Simulation summary

We ran PBEsol0 on Ba2SnTiO6 (space group P4/mmm) (fixed Pb2SnTiO6 cell) and found that its calculated energy band gap is 4.1 eV. We ran LDA on LiAsO2 (space group P4mm) (fixed LiSbO2 cell) and found that its calculated minimum direct band gap is 1.645 eV. We ran HSE06 on zinc-blende ZnS (space group F-43m) and found that its calculated energy band gap is 3.2 eV. Experiment gives it a band gap of 3.8 eV (zincblende, direct). We ran PBEsol on ordered Ge1.5Si1.5N4 (space group C2) (uniaxially strained by -1% along [001]) and found that its m_e* is 0.38 mₑ. We ran GFN1-xTB (tight binding) on zinc-blende Si0.5Ge0.5 (space group F-43m) (remark: without LO-TO splitting) and found that its highest Γ-point phonon frequency is 332 cm⁻¹. Measurements on Si0.5Ge0.5 (diamond-type random alloy, Fd-3m) find a highest zone-centre phonon of 490 cm⁻¹ (film, 300 K, Raman scattering). We ran PBEsol on ScGa3O6 (space group Cm) ((001) biaxial strain, ε_∥ = +3%, ε_⊥ = 0) and found that its E(ε) − E(0) is 21.40 meV atom⁻¹ and its ⟨σ_∥⟩ (tension positive) is 10.07 GPa. When CdO (space group P4/nmm) is calculated with LDA (remark: without LO-TO splitting), the highest Γ-point phonon frequency is 448 cm⁻¹. Measurements on CdO (rocksalt, Fm-3m) find a highest zone-centre phonon of 262 cm⁻¹ (infrared measurements). When In2AlP2Sb (space group Imm2) (+2% axial strain along [001] at fixed cross-section) is calculated with PBE0@PBE, the calculated minimum direct band gap is 1.441 eV. When NaI (space group Pm-3m) is calculated with PET-MAD-S 1.6 (machine-learned potential), the mean atomic volume is 32 Å3/atom. Experimentally, NaI (Fm-3m) has a volume of 33.90 Å³/atom (diffraction). When Na2NbPO6 (space group R32) is calculated with revPBE, the formation energy is -1.9 eV/atom. We ran AM05 on BaFe2S3 (space group Cmcm) (fixed BaFe2Se3 cell) and found that its electronic density of states near the Fermi level (within about 0.4 eV) is 0.684 states/eV per atom. We ran SevenNet-l3i5 (machine-learned potential) on Ta4N5 (space group I4/m) (-1% biaxial strain in the (110) plane) and found that its E(ε) − E(0) is 3.720 meV atom⁻¹ and its ⟨σ_∥⟩ (tension positive) is -5.308 GPa. We ran SevenNet-0 (machine-learned potential) on CsYTi2O6 (space group P4/mmm) and found that its mean atomic volume is 12 Å3/atom. When Co3Cu2 (space group P-3m1) (uniaxially strained by +2.4% along [0001]) is calculated with PBEsol, the length of lattice vector a is 2.459 Å, the c lattice constant is 20.76 Å, the volumetric mass density is 9.283 g/cm3, the average distance from each atom to its closest neighbor is 2.444 Å, the smallest first-neighbour distance of cobalt is 2.427 Å and the longest center-to-vertex distance in the Co coordination polyhedron is 2.566 Å. We ran PBE on SrAl2SnO6 (space group P4/mmm) and found that its electronic density of states near the Fermi level (within about 0.2 eV) is 0.278 states/eV per atom. When Ga2Al4As3Sb3 (space group Cm) (+2.25% shear strain between [100] and [010]) is calculated with LDA, the calculated energy band gap is 0.4 eV. When TaTi3Si4 (space group Pmmm) is calculated with PBE, the electronic density of states near the Fermi level (within about 0.2 eV) is 0.597 states/eV per atom. When WP (space group P-6m2) is calculated with RPBE, the mean atomic volume is 15 Å3/atom. In experiments on WP (Pnma), the volume is 14.39 Å³/atom (diffraction). When ScRe6Sn6 (space group P6/mmm) is calculated with SevenNet-0 (machine-learned potential), the formation energy is 0.2 eV/atom. We ran PET-OMAD-S (machine-learned potential) on K3Sb2Cl9 (space group P321) and found that its mean atomic volume is 32 Å3/atom. We ran PET-OMat-S+D3(BJ) (machine-learned potential) on hexagonal CdTe (space group P6_3mc) (uniaxially strained by +0.5% along [1-100]) and found that its lowest zone-center optical phonon frequency (negative if imaginary) is 25.07 cm⁻¹. We ran PBE+D3(BJ) on ordered Al0.5Ga0.5P0.5As0.5 (space group Pmc2_1) and found that its m_e* is 0.23 mₑ. When In3GaAl2N6 (space group P3m1) ((10-10) in-plane biaxial strain of +1%) is calculated with r2SCAN, the E(ε) − E(0) is 2.338 meV atom⁻¹ and the ⟨σ_∥⟩ (tension positive) is 3.078 GPa. We ran r2SCAN on Ag2CuSb (space group P3m1) (at 2.5 GPa) and found that its length of lattice vector a is 3.071 Å, its c lattice constant is 8.878 Å, its volumetric mass density is 9.184 g/cm3, its average distance from each atom to its closest neighbor is 2.714 Å and its ⟨d⟩ from the Sb site to its 12 NNs is 3.010 Å. We ran PBEsol on Sr2ZrSnO6 (space group I4/m) ((100) in-plane biaxial strain of -0.75%) and found that its calculated minimum direct band gap is 4.171 eV. When a 2D sheet of GeSe is calculated with PBE, the EA is 3.4 eV. We ran rigid-ion Morse (force field) on ordered Sn0.5Ge0.5O2 (space group P2_1/c) ((001) in-plane biaxial strain of -1%) and found that its E(ε) − E(0) is 3.195 meV atom⁻¹ and its ⟨σ_∥⟩ (tension positive) is -4.916 GPa. When CoFe (space group Imma) ((001) in-plane biaxial strain of +0.8%) is calculated with EAM (force field), the mean atomic volume is 11 Å3/atom. When unstrained CoFe (Pm-3m) is measured, the volume is 11.66 Å³/atom (diffraction). We ran PBEsol on RhCuAl6 (space group P-6m2) (under 2.5 GPa pressure) and found that its length of lattice vector a is 4.276 Å, its c lattice constant is 7.526 Å, its volumetric mass density is 4.575 g/cm3 and its average distance from each atom to its closest neighbor is 2.462 Å. When Sr2PbSn3O9 (space group P4/mmm) (at 4.5 GPa) is calculated with HSE06, the calculated energy band gap is 3.5 eV. When rutile HfO2 is calculated with PBEsol (remark: without LO-TO splitting), the highest Γ-point phonon frequency is 799 cm⁻¹. Experimentally, HfO2 (monoclinic, P21/c) has a highest zone-centre phonon of 774 cm⁻¹ (highest Raman-active mode, Raman spectroscopy). We ran r²SCAN+SOC on Au3Cu5Sn8 (space group Pm) (remark: doubtful: it includes the strain energy of another functional's geometry) and found that its formation energy is -0.1 eV/atom.